Calculated properties

Calculations on CdBON in R-3c, No. 167 with hybrid DFT (HSE06) yield a theoretical least direct gap of 3.51 eV and a theoretical band gap with spin-orbit coupling of 3.50 eV.

With hybrid DFT (HSE06), we obtain for GdTaO4 in P2/c a theoretical least direct gap of 6.09 eV, a density of 8.79 g/cm³ and an energy above competing phases of -59 meV/atom.

Calculations on Ta2MgO6 in Pbcn, No. 60 with hybrid DFT (HSE06) yield a theoretical least direct gap of 4.93 eV and a theoretical band gap with spin-orbit coupling of 4.88 eV. Experimentally, Ta2MgO6 (P42/mnm) has an optical gap of 4.28 eV (at an unstated temperature, from the absorption edge in transmission, on a single crystal) and a band gap of 4.28 eV (absorption edge in optical transmission).

With hybrid DFT (HSE06), we obtain for TlCoO4H2 in Pc, No. 7 a theoretical least direct gap of 2.81 eV.

Calculations on RuMg2H6 in Fm-3m, No. 225 with hybrid DFT (HSE06) yield a theoretical least direct gap of 4.53 eV and a theoretical band gap with spin-orbit coupling of 4.47 eV.

Calculations on kyanite (Al2SiO5) with hybrid DFT (HSE06) yield a theoretical least direct gap of 7.82 eV. When Al2SiO5 (P-1) is measured, the band gap is 9.4 eV (kyanite, 300 K, normal-incidence specular reflectance).

Calculations on SnAg2BaS4 in I222, No. 23 with r²SCAN+rVV10 yield a theoretical least direct gap of 1.22 eV.

With hybrid DFT (HSE06), we obtain for monoclinic As2Se3 a theoretical least direct gap of 2.26 eV and a theoretical band gap with spin-orbit coupling of 1.97 eV. Experiment gives As2Se3 (P21/c) a band gap of 2.1 eV (crystalline). Experiment gives As2Se3 (phase not stated) a smallest direct gap of 2.2 eV (single crystal, optical absorption and photoconduction).